Calculations on MgRh4Al3 in Cmmm with PET-MAD-S 1.6 (machine-learned potential) yield a mean atomic volume of 13.5 A^3/atom.
With DFT-r2SCAN, we obtain for intermetallic SrPd2In in Pmma, #51 (under biaxial strain of -1% in the (001) plane) a mean atomic volume of 22.5 A^3/atom.
Calculations on Sn3S2Se in C2/c, #15 with PET-OMAD-S (machine-learned potential) yield a mean atomic volume of 24.5 A^3/atom.
Calculations on AuCuO (gold copper oxide) in P21/m, #11 (under biaxial strain of -1% in the (100) plane) with DFT-PBEsol yield a mean atomic volume of 14.7 A^3/atom.
Measurements on unstrained P (Cmce) find a volume of 19.03 Å³/atom (293 K, diffraction). Calculations on A7 phosphorus in R-3m, #166 (under biaxial strain of -1% in the (0001) plane) with r²SCAN+rVV10 yield a mean atomic volume of 15.7 A^3/atom.
Experimentally, Sr3SiO (Pnma) has a volume of 25.54 Å³/atom (diffraction). With DFT-r2SCAN, we obtain for cubic antiperovskite Sr3SiO in Pm-3m, #221 a mean atomic volume of 25.6 A^3/atom.
With DFT (LDA), we obtain for CdI2-type nickel dioxide (P-3m1 starting geometry) a mean atomic volume of 9.2 A^3/atom.
Calculations on ordered Sr0.5Ca0.5Se2 in C2/m, #12 with DFT-r2SCAN yield a mean atomic volume of 28.4 A^3/atom.
As measured, Bi2Se3 (R-3m) at ambient pressure has a volume of 28.38 Å³/atom (diffraction). With SevenNet-0+D3(BJ) (machine-learned potential), we obtain for Bi2Se3 (bismuth triselenide) in C2/m, #12 (pressurized to 3 GPa) a mean atomic volume of 25.4 A^3/atom.
With HSE06+D3, we obtain for SbSe2 in C2/m, #12 a mean atomic volume of 28.5 A^3/atom.
With DFT-PBEsol, we obtain for ScCoF6 in R-3 a mean atomic volume of 13.8 A^3/atom.
With EAM (force field), we obtain for TiPt2Al5 in I4/mmm (+1.2% uniaxial strain along [100]) a mean atomic volume of 15.9 A^3/atom.
Calculations on Al3InP4S12Se4 in P1 with DFT-r2SCAN yield a mean atomic volume of 24.3 A^3/atom.
Calculations on In3AlP2Sb2 in P-4m2, #115 with MACE-MPA-0 (machine-learned potential) yield a mean atomic volume of 29.0 A^3/atom.
With BEEF-vdW, we obtain for intermetallic Ba2PtCu in R3m, #160 a mean atomic volume of 38.1 A^3/atom.
Calculations on MoCu3Te4 (molybdenum copper telluride) in P-43m, #215 with PET-OMat-S (machine-learned potential) yield a mean atomic volume of 25.9 A^3/atom.
In experiments on Co (Fm-3m), the volume is 11.13 Å³/atom (diffraction). With EAM (force field), we obtain for Co (cobalt) in R-3m, #166 a mean atomic volume of 11.1 A^3/atom.
Calculations on V2W4C3N3 in P3m1, #156 with PET-OMat-S (machine-learned potential) yield a mean atomic volume of 10.0 A^3/atom.
With rev-vdW-DF2, we obtain for TiPtSe2Te2 in P-3m1, #164 a mean atomic volume of 23.6 A^3/atom.
Calculations on Ag2Cr2SnS6 (silver chromium tin sulfide) in C2/m, #12 (ordered, space group C2/m, 67% unlike pairs) with DFT-r2SCAN yield a mean atomic volume of 22.3 A^3/atom.
As measured, C8H14O4 (P1) has a volume of 8.53 Å³/atom (296 K, diffraction). With PET-OMAD-S+D3(BJ) (machine-learned potential), we obtain for C8H14O4 in P1, #1 a mean atomic volume of 7.8 A^3/atom.
With DFT-r2SCAN, we obtain for intermetallic Ta5Pd2 in I4/mmm, #139 (+2.4% strain applied along the [100] axis) a mean atomic volume of 17.2 A^3/atom.
With DFT-PBEsol, we obtain for Tl2GaAl2N5 (thallium gallium aluminum nitride) in I-4m2, #119 a mean atomic volume of 13.1 A^3/atom.
Calculations on PbSiCSn in Pmm2, #25 with DFT-r2SCAN yield a mean atomic volume of 21.6 A^3/atom.